DFT results

When Sr<sub>4</sub>AsNbO<sub>8</sub> (C2/m, No. 12) is calculated with HSE06@PBE, the calculated min. direct gap is 2.059 eV.
When a sheet of TiSe<sub>2</sub> (at the lattice parameters of TiS<sub>2</sub>) is calculated with DFT-PBE, the work function φ is 5.22 eV.
We ran DFT-r2SCAN on Zn<sub>8</sub>CdMgSe<sub>10</sub> (P3m1, No. 156) (under biaxial strain of +3% in the (10-10) plane) and found that its directionally averaged hole effective mass (harmonic mean) is 0.485 m0, its strain energy is 13.61 meV per atom and its average in-plane normal stress (+ tensile, − compressive) is 3.091 GPa.
When GaLuO<sub>3</sub> (P3m1, No. 156) (under biaxial strain of -2.4% in the (0001) plane) is calculated with RPBE+D3, the calculated energy band gap is 0.93 eV.
We ran vdW-DF-cx on AlIn<sub>2</sub>N<sub>3</sub> (P-3m1, No. 164) (remark: without LO-TO splitting) and found that its highest optical phonon frequency at Γ is 604 1/cm.
We ran PET-MAD-S 1.6 (machine-learned potential) on BiZnF<sub>6</sub> (R-3, No. 148) (under uniaxial strain of +2.4% in the [0001] direction) (remark: doubtful: it relaxed to a cell whose proportions differ from the given one's by over 8%) and found that its strain energy is 1.242 meV per atom and its uniaxial stress (tension positive) is 1.140 GPa.
When a sheet of GaTe (+2.4% biaxial strain in its plane) is calculated with DFT (LDA) (remark: doubtful), the m<sub>e</sub>* is 0.27 m0.
We ran DFT-PBE on Br₂CaCsI (No. 123) and found that its calculated energy band gap is 4.12 eV.
We ran RPBE on ordered Cs<sub>0.5</sub>Rb<sub>0.5</sub>Cl (P4/mmm, No. 123) (under biaxial strain of +1% in the (001) plane) and found that its calculated min. direct gap is 5.082 eV.
When Fe<sub>3</sub>Mn<sub>3</sub>HfGe<sub>6</sub> (P2, No. 3) is calculated with PET-OMat-S (machine-learned potential), the arithmetic mean of the Voigt and Reuss shear moduli is 82.42 GPa, the Young's modulus (Voigt–Reuss–Hill average) is 204.4 GPa, the ν (Hill average) is 0.240, the speed of sound (longitudinal, polycrystalline) is 5.271 km s⁻¹, the v<sub>t</sub> (polycrystal) is 3.084 km s⁻¹ and the elastic-constant Debye temperature T<sub>D</sub> is 422.9 K.
When NbTiSr<sub>2</sub>Se<sub>6</sub> (P-3m1, No. 164) is calculated with PET-OMAD-S (machine-learned potential), the E<sub>form</sub> is -1.31 eV atom⁻¹.
We ran DFT-r2SCAN on LuNi2P2C (I4/mmm) and found that its density of states N(E) averaged over approximately E<sub>F</sub> ± 0.2 eV is 0.492 states/eV per atom.
When Ta<sub>2</sub>NbTi<sub>2</sub>C<sub>5</sub> (R3m, No. 160) (under uniaxial strain of -2.25% in the [0001] direction) is calculated with DFT-PBEsol, the cell volume per atom is 10.5 A^3/atom.
We ran MACE-MPA-0 (machine-learned potential) on Al8P7As (Pmm2) (+2% uniaxial strain along [010]) and found that its strain energy is 3.057 meV per atom and its uniaxial stress (tension positive) is 2.304 GPa.
When zinc blende AgI is calculated with DFT-PBEsol, the calculated min. direct gap is 1.201 eV. In experiments on it, the band gap is 2.91 eV.
When PbSi3C2Ge2 (Cmm2) is calculated with PET-MAD-S 1.6 (machine-learned potential), the E<sub>form</sub> is 0.46 eV atom⁻¹.